Formula & Space group & Case & Functional & Remark & Result & experimental value \\
\hline
HfTeS2 & P21/m & sheet, 1 layer & PBE+D3(BJ) & - & mean distance to the nearest neighbour 2.577 Å; height between the outermost atoms 6.630 Å & - \\
ordered Mg$_{0.5}$Zn$_{0.5}$Cl$_{2}$ & C2/m, No. 12 & - & PBE+D3(BJ) & - & lattice constant a 11.87 Å; lattice constant b 3.584 Å; lattice constant c 6.199 Å; density 2.961 g/cm³; mean distance to the nearest neighbour 2.478 Å; β of the conventional cell 100.0 ° & - \\
ordered Ge$_{0.25}$Si$_{0.75}$ & P2/m, No. 10 & - & DFT-PBE & - & volume 21.3 Å³ per atom & - \\
Pb$_{3}$C$_{2}$Sn & C222$_{1}$, No. 20 & - & DFT-PBE & - & density 8.472 g/cm³; mean distance to the nearest neighbour 2.453 Å; lattice constant a 6.010 Å; lattice constant b 16.98 Å; lattice constant c 5.871 Å; mean distance from Sn to its 4 nearest neighbours 2.854 Å & - \\
Pb$_{2}$ZrNbO$_{6}$ & Fm$\bar{3}$m, No. 225 & - & MS2 & - & density of states within about 0.4 eV of the Fermi level 0.376 states/eV per atom & - \\
MnPdTe$_{2}$ & P$\bar{3}$m1, No. 164 & - & DFT-PBEsol & - & lowest optical phonon at the zone centre (negative if imaginary) 77.48 cm⁻¹ & - \\
MgTe & F-43m & (110) surface, 4.6 Å film & HSE06@PBE & - & theoretical band gap 3.63 eV & bulk MgTe (F-43m): band gap = 3.6 eV \\
ZnTe & F-43m & (110) surface, 8.7 Å film & DFT-PBE & - & surface energy 0.23 J/m² & surface energy = 0.56 J/m² ((110) face, fracture energy, fracture experiments) \\
W & - & - & optB88-vdW & - & theoretical band gap 0.00 eV & band gap = 0 eV (a metal, no gap) \\
MoRuCoPtSi8 & P2/m & - & DFT-PBEsol & - & density of states within about 0.4 eV of the Fermi level 0.396 states/eV per atom & - \\
Pt$_{3}$Ni$_{5}$Si$_{8}$ & Cm, No. 8 & neutral vacancy on the Si sublattice (site 2 of 6), 32 atoms/cell & DFT-PBE & - & mean outward shift of the defect site's first shell of neighbours 0.010 Å; largest shift of a host atom 0.110 Å & - \\
SnC & P3m1, No. 156 & N-on-C substitution (site 1 of 5), x_N = 20% & DFT-PBE & - & lattice constant a 3.617 Å; lattice constant c 14.70 Å; mean distance from the doped site to its 4 nearest neighbours 2.214 Å; change in volume per atom 1.344 % & - \\
ScAlO3 & R3c & - & MACE-MPA-0 (machine-learned potential) & - & volume 10.0 Å³ per atom & ScAlO3 (Pnma): volume = 9.30 Å³/atom (diffraction) \\
MoP & P3m1 & neutral P-on-Mo antisite, 36-atom cell & DFT-PBE & - & density of states within about 0.4 eV of the Fermi level 0.425 states/eV per atom & - \\
B27 TiSi & - & (100) surface plane, slab thickness = 16.1 Å & DFT (LDA) & doubtful: it includes the strain energy of another functional's geometry & surface energy 2.70 J/m² & - \\
MgZn$_{2}$Te$_{3}$ & P3m1, No. 156 & - & SevenNet-0 (machine-learned potential) & - & volume 31.1 Å³ per atom & - \\
HfTe2 & P-3m1 & sheet, 5 layers & PBE+D3(BJ) & - & density of states within about 0.2 eV of the Fermi level 0.293 states/eV per atom & - \\
Ti4NbN5 & Immm & O substituting for N (site 3 of 3), 20% O & DFT-PBE & - & density of states within about 0.4 eV of the Fermi level 0.508 states/eV per atom & - \\
TiNbCN & P4/mmm & Ta substituting for Nb, 1 in 8 & DFT-PBEsol & - & lattice constant a 3.078 Å; lattice constant c 4.320 Å; mean distance from the doped site to its 6 nearest neighbours 2.161 Å; change in volume per atom 0.016 % & - \\
zinc-blende HgTe & - & - & DFT-PBEsol & - & volume 34.5 Å³ per atom & volume = 33.70 Å³/atom (diffraction) \\
InGaAlAs$_{3}$ & P3m1, No. 156 & neutral In-on-As antisite (next to 1 Al and 3 In), 24-atom supercell, elemental reference states & PET-MAD-S 1.6 (machine-learned potential) & - & formation energy 2.68 eV & - \\
alpha-Sr2VO4 & I4/mmm & (001) surface, 19.2 Å film & DFT-PBEsol & - & work function 1.94 eV & - \\
Mo$_{3}$CrN$_{4}$ & P$\bar{3}$m1, No. 164 & vanadium-on-Cr substitution, substituted fraction x = 1/4 & DFT-PBEsol & doubtful & density of states within about 0.4 eV of the Fermi level 0.470 states/eV per atom & - \\
WSSe & R3m, No. 160 & free-standing 2D crystal, N = 3 layers & PBE+D3(BJ) & doubtful & electron affinity 5.37 eV & - \\
NbO$_{2}$ & C2/m, No. 12 & (001) surface plane, slab thickness = 6.3 Å & DFT-PBEsol & - & surface energy 1.02 J/m² & - \\
ordered AlAs$_{0.5}$Sb$_{0.5}$ & P$\bar{4}$m2, No. 115 & (100) surface plane, slab thickness = 10.6 Å & revTPSS & doubtful: it includes the strain energy of another functional's geometry & surface energy 0.63 J/m² & - \\
SrAu$_{2}$ & P6/mmm, No. 191 & (11$\bar{2}$0) surface plane, slab thickness = 4.8 Å & r²SCAN+rVV10 & - & density of states within about 0.2 eV of the Fermi level 0.267 states/eV per atom & - \\
SnGe$_{2}$SeTe$_{2}$ & P3m1, No. 156 & (11$\bar{2}$0) surface plane, slab thickness = 8.4 Å & DFT-PBEsol & - & electron affinity 4.11 eV & - \\
TaMoCo$_{2}$ & Pmmm, No. 47 & - & DFT (r2SCAN) & - & density of states within about 0.2 eV of the Fermi level 0.833 states/eV per atom; mean Fermi velocity 4.407 10⁵ m/s & - \\
Ta$_{2}$Si & I4/mcm, No. 140 & neutral Si-on-Ta antisite, silicon-rich, 24 atoms/cell & LAK & doubtful: it includes the strain energy of another functional's geometry & formation energy 1.79 eV & - \\
Sc$_{5}$AlN$_{6}$ & C2/m, No. 12 & (100) surface plane, slab thickness = 19.9 Å & PET-MAD-S 1.6 (machine-learned potential) & - & surface energy 1.32 J/m² & - \\
Sn$_{2}$SiGe$_{3}$ & P3m1, No. 156 & - & HSE03 & - & theoretical widest gap near the Fermi level 0.277 eV; theoretical gap between filled and empty levels 0.277 eV & - \\